First-principles data

r2SCAN meta-GGA gives CaAuScS3 in Cmcm a bandgap pressure coefficient α_P of -19.2 meV/GPa, a theoretical derivative of the band gap with respect to ln V of 0.89 eV, a theoretical volume deformation potential of the minimum direct band gap of 0.85 eV and a B of 46.5 GPa.
r2SCAN meta-GGA gives Gd3NbO7 in P-1 a bandgap pressure coefficient α_P of -13.0 meV/GPa, a theoretical derivative of the band gap with respect to ln V of 2.04 eV, a theoretical volume deformation potential of the minimum direct band gap of 1.87 eV, a volume scaling exponent of the magnetic moment of 0.03 and a B of 158 GPa.
r2SCAN meta-GGA gives dysprosium oxide telluride in I4/mmm (remark: 4f levels left out) a bandgap pressure coefficient α_P of 12.8 meV/GPa, a theoretical derivative of the band gap with respect to ln V of -1.12 eV, a theoretical volume deformation potential of the minimum direct band gap of -1.81 eV and a B of 87.3 GPa.
r2SCAN meta-GGA gives Na2CoSe2 in Ibam a bandgap pressure coefficient α_P of -41.5 meV/GPa, a theoretical derivative of the band gap with respect to ln V of 1.30 eV, a theoretical volume deformation potential of the minimum direct band gap of 1.57 eV, a volume scaling exponent of the magnetic moment of 0.26 and a B of 31.3 GPa.
r2SCAN+U gives SrNiP2O7 in P21/c a bandgap pressure coefficient α_P of -21.5 meV/GPa, a theoretical derivative of the band gap with respect to ln V of 1.52 eV, a theoretical volume deformation potential of the minimum direct band gap of 1.50 eV, a volume scaling exponent of the magnetic moment of -0.01 and a B of 70.9 GPa.
r2SCAN+rVV10 gives BaAgCuSe2 in Cmme a bandgap pressure coefficient α_P of -43.8 meV/GPa, a theoretical derivative of the band gap with respect to ln V of 2.26 eV, a theoretical volume deformation potential of the minimum direct band gap of 1.55 eV and a B of 51.6 GPa.
r2SCAN meta-GGA predicts that tetragonal caesium pertechnetate has a bandgap pressure coefficient α_P of -25.2 meV/GPa, a theoretical derivative of the band gap with respect to ln V of 0.46 eV, a theoretical volume deformation potential of the minimum direct band gap of 0.34 eV and a B of 18.2 GPa.
r2SCAN+rVV10 gives Hg(AsF6)F in P21/c a bandgap pressure coefficient α_P of -10.0 meV/GPa, a theoretical derivative of the band gap with respect to ln V of 0.12 eV, a theoretical volume deformation potential of the minimum direct band gap of -0.27 eV and a B of 12.4 GPa.
r2SCAN+rVV10 gives diantimony trisulfide in R-3m a bandgap pressure coefficient α_P of -137 meV/GPa, a theoretical derivative of the band gap with respect to ln V of 4.40 eV, a theoretical volume deformation potential of the minimum direct band gap of 4.40 eV and a B of 32.1 GPa. Experimentally, Sb2S3 (Pnma) has a pressure slope of the gap of -70 meV/GPa and a bulk modulus of 27.2 GPa (300 K, synchrotron powder XRD).
r2SCAN+rVV10 gives CeCl3·7H2O in P-1 a bandgap pressure coefficient α_P of -5.1 meV/GPa, a theoretical derivative of the band gap with respect to ln V of 0.14 eV, a theoretical volume deformation potential of the minimum direct band gap of 0.10 eV and a B of 26.5 GPa.
r2SCAN meta-GGA predicts that MgZnF4 in Pnc2 has a bandgap pressure coefficient α_P of 22.7 meV/GPa, a theoretical derivative of the band gap with respect to ln V of -2.40 eV, a theoretical volume deformation potential of the minimum direct band gap of -2.31 eV and a B of 106 GPa.
r2SCAN+rVV10 predicts that C22H34MnN6O12 in P-1 has a bandgap pressure coefficient α_P of -206 meV/GPa, a theoretical derivative of the band gap with respect to ln V of 4.26 eV, a theoretical volume deformation potential of the minimum direct band gap of 4.30 eV, a volume scaling exponent of the magnetic moment of -0.01 and a B of 20.6 GPa.
r2SCAN meta-GGA predicts that Ba4MgTa10O30 in Imm2 has a bandgap pressure coefficient α_P of 19.1 meV/GPa, a theoretical derivative of the band gap with respect to ln V of -3.15 eV and a B of 165 GPa.
r2SCAN+U gives BaV3O8 in P21/m a bandgap pressure coefficient α_P of -15.7 meV/GPa, a theoretical derivative of the band gap with respect to ln V of 1.07 eV, a theoretical volume deformation potential of the minimum direct band gap of 1.57 eV, a volume scaling exponent of the magnetic moment of 0.21 and a B of 68.0 GPa.
r2SCAN+rVV10 gives SbAsS3 in Pnma a bandgap pressure coefficient α_P of -159 meV/GPa, a theoretical derivative of the band gap with respect to ln V of 3.55 eV, a theoretical volume deformation potential of the minimum direct band gap of 2.70 eV and a B of 22.4 GPa.
r2SCAN+rVV10 predicts that Ge3SeS2 in P21/m has a bandgap pressure coefficient α_P of -62.9 meV/GPa, a theoretical derivative of the band gap with respect to ln V of 1.72 eV, a theoretical volume deformation potential of the minimum direct band gap of 2.84 eV and a B of 27.3 GPa.
r2SCAN meta-GGA predicts that Sb2OSe2 in Cmc21 has a bandgap pressure coefficient α_P of -30.4 meV/GPa, a theoretical derivative of the band gap with respect to ln V of 1.20 eV, a theoretical volume deformation potential of the minimum direct band gap of 0.17 eV and a B of 39.4 GPa.
r2SCAN meta-GGA predicts that Ga2O3 in Pbcn has a bandgap pressure coefficient α_P of 44.1 meV/GPa, a theoretical derivative of the band gap with respect to ln V of -10.4 eV, a theoretical volume deformation potential of the minimum direct band gap of -10.2 eV and a B of 236 GPa. Experimentally, Ga2O3 (β, C2/m) has a bulk modulus of 202 GPa.
r2SCAN+rVV10 predicts that FePd2O6 in P-31m has a bandgap pressure coefficient α_P of -54.8 meV/GPa, a theoretical derivative of the band gap with respect to ln V of 2.45 eV, a theoretical volume deformation potential of the minimum direct band gap of 1.83 eV, a volume scaling exponent of the magnetic moment of 0.11 and a B of 44.7 GPa.
r2SCAN meta-GGA gives CuAuAl2Se4 in I-42m a bandgap pressure coefficient α_P of 59.3 meV/GPa, a theoretical derivative of the band gap with respect to ln V of -4.19 eV, a theoretical volume deformation potential of the minimum direct band gap of -4.19 eV and a B of 70.7 GPa.
r2SCAN meta-GGA gives Mg4SiS6 in Cc a bandgap pressure coefficient α_P of 7.0 meV/GPa, a theoretical derivative of the band gap with respect to ln V of -0.29 eV, a theoretical volume deformation potential of the minimum direct band gap of -0.29 eV and a B of 40.7 GPa.
r2SCAN meta-GGA predicts that K2TaNbO6 in P4mm has a bandgap pressure coefficient α_P of 8.2 meV/GPa, a theoretical derivative of the band gap with respect to ln V of -1.23 eV, a theoretical volume deformation potential of the minimum direct band gap of -1.41 eV and a B of 150 GPa.
r2SCAN meta-GGA gives dirubidium tungstate in C2/m a bandgap pressure coefficient α_P of 104 meV/GPa, a theoretical derivative of the band gap with respect to ln V of -2.97 eV, a theoretical volume deformation potential of the minimum direct band gap of -3.36 eV and a B of 28.4 GPa.
r2SCAN+rVV10 predicts that CsSn2Cl5 in I4/mcm has a bandgap pressure coefficient α_P of -76.5 meV/GPa, a theoretical derivative of the band gap with respect to ln V of 1.17 eV, a theoretical volume deformation potential of the minimum direct band gap of 0.77 eV and a B of 15.3 GPa.
r2SCAN+U predicts that FeMoO4F in C2/c has a bandgap pressure coefficient α_P of 16.9 meV/GPa, a theoretical derivative of the band gap with respect to ln V of -0.43 eV, a theoretical volume deformation potential of the minimum direct band gap of -0.99 eV, a volume scaling exponent of the magnetic moment of 0.02 and a B of 25.3 GPa.
r2SCAN+U gives Cu2V3(P5TeO20)(PO4) in P1 a bandgap pressure coefficient α_P of 4.2 meV/GPa, a theoretical derivative of the band gap with respect to ln V of -0.36 eV, a theoretical volume deformation potential of the minimum direct band gap of -0.33 eV, a volume scaling exponent of the magnetic moment of 0.03 and a B of 86.8 GPa.
r2SCAN+rVV10 gives Sr2AlSiP in P21/m a bandgap pressure coefficient α_P of -19.5 meV/GPa, a theoretical derivative of the band gap with respect to ln V of 0.75 eV, a theoretical volume deformation potential of the minimum direct band gap of 2.13 eV and a B of 38.6 GPa.
r2SCAN+U gives Ni2PdO4 in Cmmm a bandgap pressure coefficient α_P of -9.9 meV/GPa, a theoretical derivative of the band gap with respect to ln V of 1.40 eV, a theoretical volume deformation potential of the minimum direct band gap of 0.30 eV, a volume scaling exponent of the magnetic moment of 0.10 and a B of 141 GPa.
r2SCAN+rVV10 predicts that CuPS4 in C2/c has a bandgap pressure coefficient α_P of -110 meV/GPa, a theoretical derivative of the band gap with respect to ln V of 1.23 eV, a theoretical volume deformation potential of the minimum direct band gap of 0.48 eV and a B of 11.1 GPa.
r2SCAN+rVV10 predicts that SnSbAsSe in R3m has a bandgap pressure coefficient α_P of -445 meV/GPa, a theoretical derivative of the band gap with respect to ln V of 5.59 eV and a B of 12.6 GPa.
r2SCAN+rVV10 predicts that PaNBr in R-3m has a bandgap pressure coefficient α_P of -18.5 meV/GPa, a theoretical derivative of the band gap with respect to ln V of 0.70 eV, a theoretical volume deformation potential of the minimum direct band gap of 0.57 eV and a B of 38.1 GPa.
r2SCAN+rVV10 predicts that C20H24Cl2N8Ru in I4 has a bandgap pressure coefficient α_P of -66.5 meV/GPa, a theoretical derivative of the band gap with respect to ln V of 0.76 eV, a theoretical volume deformation potential of the minimum direct band gap of 0.76 eV and a B of 11.4 GPa.